Computed values

crystal; symmetry; case; experiment; method; remark; result
O₃Rb₂Sn₂; R3̄m; bismuth at the tin position (Bi_Sn), 12.5% Bi substitution; -; r2SCAN meta-GGA; -; "cell length a 6.125 angstrom; c-axis length 15.03 angstrom; average distance from the dopant site to its 3 nearest neighbors 2.142 angstrom; change in average atomic volume -0.256 %"
(001)-oriented Ag₄Cu surface; C2/c; film thickness 4.6 Å; -; HSE06 hybrid DFT; doubtful; vacuum work function 4.51 eV
Cd4Zn2S5Se; P3m1; neutral Cd vacancy (site 4 of 4), 36-atom cell, from the pure elements; -; r2SCAN meta-GGA; -; formation enthalpy 4.18 eV
wurtzite BP; -; -; BP (F-43m): band gap = 2.0 eV (300 K); HSE06@PBE; -; theoretical bandgap 1.71 eV